{"formula": "Rh5Pt2", "sg": "C2/m", "case": "(112) surface", "xc": "DFT-r2SCAN", "E_surf [J m-2]": 2.08}
{"formula": "LaTa7O19", "sg": "No. 188", "xc": "DFT-HSE06", "magnetization M [μB/atom]": 0.00}
{"formula": "V3W5", "sg": "P4/mmm", "xc": "Ziman's formula (on r2SCAN's electron-phonon coupling, with PBEsol's spin-orbit correction)", "relative temperature coefficient of the electron-phonon resistivity, d(ln ρ)/dT, at 300 K [% per K]": 0.390}
{"formula": "Sc4GeS3", "sg": "No. 139", "xc": "DFT-r2SCAN", "magnetization M [μB/atom]": 0.00}
{"formula": "B4 MgO", "xc": "DFT-HSE06", "calculated Eg^dir [eV]": 5.15, "mass per unit volume [g cm⁻³]": 2.84, "decomposition energy ΔEd (compound minus competing phases) [meV per atom]": 94, "lab value": "MgO (Fm-3m): band gap = 7.8 eV; MgO (periclase, Fm-3m): density = 3581 kg/m³ (X-ray density)"}
{"formula": "pyrite-type CdSe2", "case": "temperature: 600, bands: hse06, doping: 19", "xc": "Boltzmann transport at a constant relaxation time (r2SCAN's bands fitted to HSE06's, with spin-orbit coupling)", "thermopower at 600 K for 10¹⁹ cm⁻³ hole doping within the constant scattering time approximation [μV/K]": 419, "m*_cond (10¹⁹ holes/cm³, 600 K) [mₑ]": 0.49, "complexity factor at 600 K under 10¹⁹ cm⁻³ hole doping": 4.3, "p-type PF_max (600 K, τ = 10 fs) [μW/(cm K²)]": 35.0, "peak thermoelectric power factor (PF) for holes along the most favourable axis at 600 K with a constant relaxation time of 10 fs [μW/(cm K²)]": 35.0, "thermoelectric power factor (PF) anisotropy ratio, best/worst axis, with hole doping optimised for the best axis (T = 600 K)": 1.0}
{"formula": "VO(AsO4)", "sg": "No. 9", "xc": "DFT-r2SCAN", "magnetization M [μB/atom]": 0.00}
{"formula": "RbCuO2", "sg": "No. 63", "xc": "r2SCANh, of the electrons alone, at long wavelengths", "birefringence δ": 0.810, "refractive index (RI)": 1.854}
{"formula": "ScNi4Sn", "sg": "No. 216", "case": "(211) face, nonmagnetic calculation", "xc": "DFT-r2SCAN", "E_surf [J m-2]": 1.82}
{"formula": "triclinic CaGe2O5", "case": "(110) face", "xc": "DFT-r2SCAN", "ionization energy [eV]": 6.89}
{"formula": "Ga4SnSb2Te", "sg": "No. 121", "xc": "DFT-HSE06", "calculated Eg^dir [eV]": 0.79}
{"formula": "Ga4SnSb2Se", "sg": "No. 82", "case": "temperature: 300", "xc": "r2SCAN+rVV10", "lattice thermal conductivity κL in the c direction at 300 K from the phonon BTE with the r2SCAN functional [W/(m K)]": 7.92}
{"formula": "HfZrTi10", "sg": "No. 187", "xc": "DFT-r2SCAN", "volume [Å³ per atom]": 18.2}
{"formula": "Ca4Al2Si2O11", "sg": "No. 5", "xc": "DFT-HSE06", "κ_lat (a axis, 300 K, HSE06 BTE) [W/(m K)]": 3.70, "BTE-calculated LTC along the b axis at 300 K using HSE06 [W/(m K)]": 3.04, "κL along c at 300 K (HSE06, phonon BTE) [W/(m K)]": 3.42, "HSE06 BTE mean free path Λ50 at 50% thermal conductivity accumulation at 300 K [nm]": 8.4, "isotopically pure mean κL at 300 K (HSE06, BTE) [W/(m K)]": 3.35, "relative weight of the four-phonon channel in the scattering of phonons that carry heat, from HSE06-based Boltzmann transport at 300 K [%]": 12.9}
{"formula": "Mg2TaN3", "sg": "No. 36", "xc": "DFT-r2SCAN", "high-frequency dielectric constant ε∞": 4.89, "min. optical phonon freq. (Γ point) [cm⁻¹]": 136, "highest phonon frequency at Γ with the non-analytical term correction [cm⁻¹]": 873, "average polar-mode frequency ⟨ω⟩ [cm⁻¹]": 446, "lattice contribution to the static permittivity": 4.37}
{"formula": "AuGaTe2", "sg": "Ibam", "xc": "DFT-r2SCAN", "magnetization M [μB/atom]": 0.00}